{"formula": "ordered MoSe0.5Te1.5", "case": "two-dimensional crystal", "xc": "HSE06@PBE", "calculated band gap [eV]": 1.66}
{"formula": "Sc2YAl3O9", "sg": "Cmmm", "xc": "DFT (PBE)", "calculated band gap [eV]": 1.61}
{"formula": "SnTiS2Se2", "sg": "P3m1", "case": "+1% biaxial strain in the (0001) plane", "xc": "GW (G0W0@PBE)", "calculated band gap [eV]": 0.92}
{"formula": "molybdenum diselenide (MoSe2)", "case": "two-dimensional crystal", "xc": "HSE06 hybrid DFT", "calculated band gap [eV]": 0.00}
{"formula": "PtRuS4", "sg": "Cmmm, No. 65", "case": "on the lattice of RuSnS4", "xc": "LAK", "calculated band gap [eV]": 0.00}
{"formula": "GeHfNi", "sg": "F-43m, No. 216", "case": "+2% biaxial strain in the (001) plane", "xc": "DFT (PBE)", "calculated band gap [eV]": 0.40}
{"formula": "ordered Ga0.5Al0.5Te", "case": "two-dimensional crystal", "xc": "DFT (PBEsol)", "calculated band gap [eV]": 1.83}
{"formula": "TaWS4", "sg": "Cm", "xc": "LDA (VWN)", "calculated band gap [eV]": 0.00}
{"formula": "BiCsP2Se6", "sg": "P21, No. 4", "xc": "HSE06@PBE", "calculated band gap [eV]": 2.75}
{"formula": "o-phosphorus(V) oxide", "xc": "HSE06@PBE", "calculated band gap [eV]": 7.60, "expt.": "P2O5 (amorphous): optical gap 8.6 eV (UV absorption edge)"}
{"formula": "t-hafnium dioxide", "case": "+1% biaxial strain in the (001) plane", "xc": "GW (G0W0@PBE)", "calculated band gap [eV]": 5.91, "expt.": "unstrained HfO2 (monoclinic, P21/c): band gap 6.0 eV (approximate)"}
{"formula": "cubic SrSnO3", "sg": "Pm-3m", "xc": "GW (G0W0@PBE)", "calculated band gap [eV]": 3.05, "expt.": "SrSnO3 (Pnma): band gap 4.0 eV (approximate value)"}
{"formula": "scandium tantalate (ScTaO4)", "sg": "P-4m2, No. 115", "case": "on the lattice of YTaO4", "xc": "HSEsol", "calculated band gap [eV]": 4.00}
{"formula": "monoclinic indium monoselenide", "xc": "HSE06@PBE", "calculated band gap [eV]": 1.55, "expt.": "InSe (R3m): band gap 1.35 eV (at an unstated temperature, from exciton peaks in transmission)"}
{"formula": "ordered In0.5Ga0.5P0.5Sb0.5", "sg": "R3m, No. 160", "xc": "HSE06 hybrid DFT", "calculated band gap [eV]": 0.72}
{"formula": "ordered Ge0.125Si0.875", "sg": "I-42m, No. 121", "xc": "GW (G0W0@PBE)", "calculated band gap [eV]": 1.01}
{"formula": "AlB3N2Sb2", "sg": "P3m1, No. 156", "case": "at 1 GPa", "xc": "RPBE", "calculated band gap [eV]": 0.00}
{"formula": "ClO4Rb", "sg": "F-43m, No. 216", "case": "on the lattice of CsO4Cl", "xc": "HSE06 hybrid DFT", "calculated band gap [eV]": 6.70}
{"formula": "Cr3SeTe2", "sg": "P-6m2, No. 187", "xc": "DFT (PBE)", "calculated band gap [eV]": 0.00}
{"formula": "ordered GeS0.5Te0.5", "sg": "Cm, No. 8", "case": "at 2 GPa", "xc": "r2SCAN meta-GGA", "calculated band gap [eV]": 0.53}
{"formula": "BiGeSb3Te7", "sg": "P3m1, No. 156", "xc": "optB86b-vdW", "calculated band gap [eV]": 0.21}
{"formula": "hafnium orthosilicate (HfSiO4)", "sg": "Pmc21, No. 26", "xc": "LAK", "calculated band gap [eV]": 4.80, "expt.": "HfSiO4 (amorphous): band gap 6.0 eV"}
{"formula": "La2N2S2Sn", "sg": "P-6m2, No. 187", "case": "at 3 GPa", "xc": "DFT (PBEsol)", "calculated band gap [eV]": 0.00}
{"formula": "Ba2OS", "sg": "R-3m", "case": "+2% biaxial strain in the (0001) plane", "xc": "HSE06@PBE", "calculated band gap [eV]": 3.17}
{"formula": "MoSeTe", "sg": "P63mc", "case": "+1.5% biaxial strain in the (0001) plane", "xc": "rev-vdW-DF2", "calculated band gap [eV]": 0.56}
{"formula": "ordered Ta0.5Nb1.5VC3", "sg": "C2/m, No. 12", "case": "+1.6% uniaxial strain along [010]", "xc": "DFT (PBEsol)", "calculated band gap [eV]": 0.00}
{"formula": "cesium monoxide (Cs2O)", "sg": "R-3m, No. 166", "case": "+1.5% uniaxial strain along [1-100]", "xc": "HSE06@PBE", "calculated band gap [eV]": 1.80, "expt.": "Cs2O (R-3m): band gap 2.1 eV (n-type, approximate)"}
{"formula": "zinc-blende SiGe", "sg": "F-43m", "xc": "GW (G0W0@PBE)", "calculated band gap [eV]": 1.03, "expt.": "Si0.5Ge0.5 (alloy, amorphous): optical gap 1.45 eV (film, hydrogenated a-Si,Ge:H, about 50 at.% Ge, glow discharge, Tauc plot)"}
{"formula": "As2S2Sc2Zr", "sg": "Pmmm, No. 47", "case": "+3% biaxial strain in the (010) plane", "xc": "DFT (PBEsol)", "calculated band gap [eV]": 0.00}
{"formula": "Ge3Si3N8", "sg": "C2", "case": "+3% biaxial strain in the (001) plane", "xc": "HSE06@PBE", "calculated band gap [eV]": 3.86}
{"formula": "PbS2Sb2Te2", "sg": "R-3m, No. 166", "xc": "HSE06 hybrid DFT", "calculated band gap [eV]": 0.46}
{"formula": "Ta2O5", "sg": "Pbam", "xc": "HSE06@PBE", "calculated band gap [eV]": 4.76, "expt.": "Ta2O5 (phase not stated): band gap 3.9 eV"}